With r2SCAN, we obtain for a neutral vacant barium site (Va_Ba) in Ba₂SrAu₆ in No. 162 (27-site supercell) (remark: doubtful: the average over energy may be far from the value at the Fermi level itself, and can even change the other way) a density of states within about 0.4 eV of the Fermi energy of 0.271 states/eV per atom. Calculations on ScTiN (1 0 0) in No. 62 (8.0 Å thick film) with HSE03 (remark: doubtful: it includes the strain energy of another functional's geometry) yield a surface formation energy of 1.79 J/m². With HSE06, we obtain for a neutral vacant lead site (Va_Pb) in CuPbF₆ in No. 2 (32-site supercell) (remark: doubtful) a calculated widest DOS gap near the Fermi level EF of 1.355 eV. Calculations on a copper dopant on a nickel site (Cu_Ni) (next to 4 Ir and 8 Ni) in IrRhNi₂ in No. 99 (substitution level 1/16) with LDA yield a density of states within about 0.4 eV of the Fermi energy of 1.552 states/eV per atom, a total magnetization of the cell of 0.010 μ_B and a maximum spin magnetic moment on a single atom of 0.001 μ_B. Calculations on Sb₆Se₂Te₇ in No. 8 with HSE06+D3(BJ) yield a calculated widest DOS gap near the Fermi level EF of 0.470 eV and a calculated gap between the highest occupied and lowest unoccupied levels of 0.470 eV. With r2SCAN+D3(BJ)-ATM+SOC, we obtain for the (110) surface of K3BAs2 in C2/c (19.0 Å film) an electron affinity (EA) of 1.33 eV. With r2SCAN, we obtain for a palladium dopant on a titanium site (Pd_Ti) (site 1 of 2) in La₄Ti₃O₁₂ in No. 148 (substitution level 1/6) a substitution energy of 8.88 eV. With PBEsol, we obtain for Nb₂Co₃Sn (10-10) in No. 194 (4.3 Å thick film) a density of states within about 0.2 eV of the Fermi energy of 1.459 states/eV per atom and a maximum spin magnetic moment on a single atom of 0.757 μ_B. With BEEF-vdW, we obtain for a neutral vacant arsenic site (Va_As) in Sc₂AsSe in No. 123 (32-site supercell) a density of states within about 0.4 eV of the Fermi energy of 0.490 states/eV per atom. Calculations on Ti₂NAs (11-20) in No. 160 (4.7 Å thick film) with PBEsol yield a surface formation energy of 2.02 J/m². Calculations on a silver dopant on a magnesium site (Ag_Mg) in Mg₆SnO₈ in No. 225 (substitution level 1/24) with optB86b-vdW+U yield a calculated widest DOS gap near the Fermi level EF of 2.539 eV and a calculated gap between the highest occupied and lowest unoccupied levels of 0.221 eV. With vdW-DF-C09, we obtain for FeCoPtNi in No. 160 a magnetic moment per atom of 1.30 μ_B/atom. Experimentally, FeCoPtNi (alloy, Fm-3m) has a saturation moment per atom of 1.452 μB (50 K, isothermal magnetization). With SCAN+rVV10, we obtain for a hafnium dopant on a lanthanum site (Hf_La) in La₂Sn₂O₇ in No. 227 (substitution level 1/8) a calculated widest DOS gap near the Fermi level EF of 3.237 eV and a calculated gap between the highest occupied and lowest unoccupied levels of 0.000 eV. Experiment gives undoped La2Sn2O7 (cubic, Fd-3m) an optical gap of 3.93 eV (hydrothermal powder, 13 nm crystallites, from absorption edge, UV-vis diffuse reflectance). Calculations on a neutral hydrogen interstitial (Hᵢ) in Ag₅Al₃ in No. 8 (32-site supercell) with vdW-DF yield a density of states within about 0.4 eV of the Fermi energy of 0.236 states/eV per atom. With LDA, we obtain for PdNiPtSi2 in Pmc21 (remark: doubtful: it includes the strain energy of another functional's geometry) an excess enthalpy over a mechanical mixture of P4/mbm PdNi₂Si₂ and P4/mbm PdPt₂Si₂ of 25.18 meV per atom. With r2SCAN, we obtain for a nickel dopant on a chromium site (Ni_Cr) in CrPd₂Au in No. 123 (substitution level 1/8) (remark: doubtful) a density of states within about 0.4 eV of the Fermi energy of 0.843 states/eV per atom and a near-EF spin polarization of 47.43 %. Calculations on In6Al5GeP10Sb2 in P3m1 (middle pair) with LDA (remark: doubtful: it includes the strain energy of another functional's geometry) yield an E(pair) − E(isolated defects) of 0.121 eV. Calculations on As substituting for Ti in Ti3Pt in Pm-3n (1 in 24) with r2SCAN+SOC yield a density of states within about 0.4 eV of the Fermi energy of 1.075 states/eV per atom. Calculations on a (0001) thin film of Fe₂Co₃ (thickness ≈ 8 Å, indexed as {111} in the underlying cubic cell) with PBEsol yield a magnetic moment per atom of 2.10 μ_B/atom. With r2SCAN, we obtain for Fe₃Co₄Ni₅ in No. 10 a density of states within about 0.4 eV of the Fermi energy of 0.649 states/eV per atom, a near-EF spin polarization of -58.46 % and a maximum spin magnetic moment on a single atom of 3.056 μ_B. With LDA, we obtain for CuAlSeTe in Cc a harmonic mean of the directional hole effective masses of 0.249 m_0. With MACE-MPA-0 (machine-learned potential), we obtain for Nb₆Ta₃Mo₂Ti in No. 71 a formation energy of -0.02 eV/atom. With HSE06, we obtain for PdAg₃ (1 0 0) in No. 59 (11.6 Å thick film) a vacuum work function of 4.46 eV. With r2SCAN, we obtain for a nickel dopant on a copper site (Ni_Cu) in ScCu₄In in No. 216 (substitution level 1/16) a density of states within about 0.4 eV of the Fermi energy of 0.366 states/eV per atom. Calculations on Mg₃Hf₂TiN₆ (1 0 0) in No. 12 (13.2 Å thick film) with HSE06 yield an electron affinity (EA) of 2.41 eV. With PBEsol, we obtain for an oxygen dopant on a nitrogen site (O_N) (site 3 of 4) in InGaN₂ in No. 7 (substitution level 1/16) a substitution energy of -1.82 eV. With BEEF-vdW, we obtain for the (10-10) surface of TaNiSi in P-62m (21.2 Å film) a vacuum work function of 4.14 eV. With rVV10, we obtain for LiCrBr4 in P2/m a magnetic moment per atom of 0.50 μ_B/atom. With PBEsol, we obtain for La₂ZnIn (1 1 0) in No. 123 (8.0 Å thick film) a surface formation energy of 0.89 J/m². Calculations on ScCu9In2 in C2/m with r2SCAN+D3(BJ) yield a density of states within about 0.4 eV of the Fermi energy of 0.455 states/eV per atom. With r2SCAN, we obtain for Fr4K2I5Cl in P-3m1 a GH of 4.25 GPa, a polycrystalline Young's modulus (Hill) of 11.23 GPa, a single-crystal elastic constant C11 of 15.04 GPa, a single-crystal elastic constant C12 of 6.85 GPa, a single-crystal elastic constant C13 of 9.39 GPa and a single-crystal elastic constant C33 of 12.41 GPa. Calculations on K substituting for La in Mg9LaY2 in R-3m (1 in 4) with HSE06 yield a substitution energy of 1.30 eV.